Calculated properties

Task: estimate the DFT (PBE) result for rhombohedral Hf3TiC3N (R3m) (+2% (0001) biaxial strain).
Answer: volume per atom 12.2 A^3/atom

Q: What does PET-OMat-S (machine-learned potential) give for hexagonal Ir6ReV (P-6m2) (-1.5% (10-10) biaxial strain)?
A: The volume per atom is 14.0 A^3/atom.

Task: estimate the DFT (PBE) result for NbO2 (C2/m) (+2.25% biaxial strain in the (001) plane).
Answer: volume per atom 14.1 A^3/atom
Measurements on unstrained NbO2 (I41/a) find a volume of 11.59 Å³/atom (diffraction).

Task: estimate the DFT (LDA) result for monoclinic IrHfGe2Si2 (C2) (5 GPa).
Answer: volume per atom 14.6 A^3/atom

Q: What does DFT (PBEsol) give for tetragonal In2Ru3Mn3C2 (P4mm)?
A: The volume per atom is 12.7 A^3/atom.

Task: estimate the EAM (force field) result for trigonal Cu2Au (P-3m1) (uniaxial strain ∥ [0001]: -1%).
Answer: volume per atom 13.1 A^3/atom

Q: What does Stillinger-Weber (force field) give for trigonal Zn3Cd3Se2Te4 (P3m1)?
A: The volume per atom is 28.9 A^3/atom.

Task: estimate the DFT (r2SCAN) result for orthorhombic ordered Zr0.5Ti0.5Si2 (Pmmn) (+3% (010) biaxial strain).
Answer: volume per atom 16.2 A^3/atom

Task: estimate the rigid-ion Morse (force field) result for orthorhombic SrSnO3 (Pnma).
Answer: volume per atom 13.4 A^3/atom
In the lab, it shows a volume of 13.07 Å³/atom (diffraction).

Q: What does PET-MAD-S 1.6 (machine-learned potential) give for B2 CdCa?
A: The volume per atom is 27.7 A^3/atom.

Task: estimate the PET-OMat-S (machine-learned potential) result for Ta3Nb5N8 (P3m1) (+3% biaxial strain in the (0001) plane).
Answer: volume per atom 11.6 A^3/atom

Q: What does DFT (PBE) give for trigonal ordered CuIn0.5Ga0.5O2 (P-3m1) (+2.4% (0001) biaxial strain)?
A: The volume per atom is 13.3 A^3/atom.